Ge (Im-3m) (at 0.5 GPa) was studied in MACE-MPA-0 (machine-learned potential), where its elastic modulus C11 equals 54.37 GPa, its elastic modulus C12 equals 72.69 GPa and its elastic modulus C44 equals 5.00 GPa.
Within PET-OMat-S (machine-learned potential), cubic Cu2 Pd1 Sn1 (#216) is found to have an elastic modulus C11 of 119.0 GPa, an elastic modulus C12 of 123.1 GPa and an elastic modulus C44 of 47.93 GPa.
ScAlB2N4 (P3m1) was studied in SevenNet-0 (machine-learned potential), where its elastic modulus C11 equals 257.5 GPa, its elastic modulus C12 equals 173.1 GPa, its elastic modulus C13 equals 133.4 GPa, its elastic modulus C33 equals 517.5 GPa and its elastic modulus C44 equals -185.4 GPa.
Within PET-OMat-S (machine-learned potential), cubic rhodium monogermanide (#221) is found to have an elastic modulus C11 of 128.7 GPa, an elastic modulus C12 of 173.9 GPa and an elastic modulus C44 of 21.44 GPa.
B2 TaRu (Pm-3m) was studied in DFT (PBEsol) (remark: doubtful: the cell is unstable against strain in DFT), where its elastic modulus C11 equals 141.0 GPa, its elastic modulus C12 equals 336.5 GPa and its elastic modulus C44 equals 91.70 GPa.
Within WC, cubic dicopper oxide (#224) is found to have an elastic modulus C11 of 126.0 GPa, an elastic modulus C12 of 123.0 GPa and an elastic modulus C44 of -8.14 GPa. When it is measured, the C11 is 116.5 GPa (pulse-echo), the C12 is 100.3 GPa (pulse-echo) and the C44 is 12.14 GPa (293 K, ultrasonic pulse echo).
rhombohedral Cu3 Na1 O2 (#166) was studied in SevenNet-l3i5 (machine-learned potential), where its elastic modulus C11 equals 56.54 GPa, its elastic modulus C12 equals 60.50 GPa, its elastic modulus C13 equals 45.58 GPa, its elastic modulus C33 equals 67.43 GPa and its elastic modulus C44 equals 4.78 GPa.
Within MACE-MPA-0 (machine-learned potential), PdTi (Pm-3m) (on the lattice of CoTi) is found to have an elastic modulus C11 of 216.8 GPa, an elastic modulus C12 of 361.2 GPa and an elastic modulus C44 of 112.1 GPa.